DFT results

Formula, Space group, Method, Result, experiment
monoclinic K2ThS3 (potassium thorium sulfide), C2/m, HSE06, calculated least direct gap 3.96 eV, -
orthorhombic Y-Ag compound Y2Ag, Pnma, r2SCAN, formation energy -0.22 eV per atom, -
α-scandium, -, PBE, volume 24.6 Å³ per atom, volume = 25.00 Å³/atom (diffraction)
rhombohedral RbKAl2Ge2 (rubidium potassium aluminum germanide), R3m, r2SCAN, magnetic moment 0.00 μB per atom, -
"TiN: the TiN(001) surface with 2 O, 1 W and 3 H added, structure 37c3cc", -, PBEsol, energy from the start -0.10 eV, -
monoclinic CaCd2TeO6, Pc, r2SCAN, density 6.40 g/cm³; energy above competing phases 8 meV/atom; cohesive energy 4.10 eV/atom, -
orthorhombic Cs-Ba-Pt-Au compound Cs2Ba8Pt3Au7, Amm2, PBE, energy above competing phases 26 meV/atom, -
orthorhombic NaGe2N3, Cmc2_1, HSE06, calculated band gap 4.01 eV, -